Computed values

fcc Ti by PET-OMat-S (machine-learned potential) -> volume 17 Å³ per atom; vs lab value: Ti (P63/mmc): volume 17.64 Å³/atom (diffraction)